- cubic TaMnRuAl intermetallic in F$\bar{4}$3m, cubic: LDA net magnetic moment 0.20 μB/atom
- bcc elemental chromium: LDA density of states within about 0.2 eV of the Fermi level 0.686 states/eV per atom, mean Fermi velocity 5.574 10⁵ m/s, shear modulus (Hill average) 127.0 GPa, Young's modulus (Hill average) 334.5 GPa, elastic constant C11 577.3 GPa, elastic constant C12 169.1 GPa; vs observed: shear modulus 115.4 GPa, Young's modulus 279 GPa (300 K, bulk), C11 339.8 GPa (bcc, 298 K), C12 68 GPa (cubic, single crystal, 298 K, adiabatic)
- sphalerite zinc telluride, (001)-plane biaxial strain: +3%: GW (G₀W₀@PBEsol) computed smallest direct gap 1.926 eV; vs observed: unstrained ZnTe (zinc blende, F-43m): band gap 2.25 eV
- cubic tripotassium hexafluorocobaltate in Fm$\bar{3}$m, cubic: LDA density of states within about 0.2 eV of the Fermi level 0.752 states/eV per atom, spin polarisation near the Fermi level -100 %, largest spin moment on one atom 3.146 μB
- tetragonal LaCuGa$_3$ intermetallic in I$\bar{4}$m2, tetragonal: LAK density of states within about 0.2 eV of the Fermi level 0.246 states/eV per atom
- zinc aluminate spinel, under uniaxial strain of +1.5% in the [111] direction: rigid-ion Morse (force field) volume 9.4 Å³/atom; vs observed: unstrained ZnAl2O4 (Fd-3m): volume 9.44 Å³/atom (diffraction)
- matlockite (ClFPb) in P4/nmm, tetragonal: PBEsol elastic constant C33 71.32 GPa, elastic constant C44 20.71 GPa, Poisson's ratio (Hill average) 0.336, longitudinal speed of sound in a polycrystal 3.430 km/s, transverse speed of sound in a polycrystal 1.703 km/s, elastic Debye temperature 210.5 K
- cubic YAl$_3$N$_4$ (yttrium aluminum nitride) in Pm$\bar{3}$m, cubic, lattice fixed to that of ScAl$_3$N$_4$: PBEsol lowest optical phonon at the zone centre (negative if imaginary) -185.7 cm⁻¹, mean electronic relative permittivity 6.511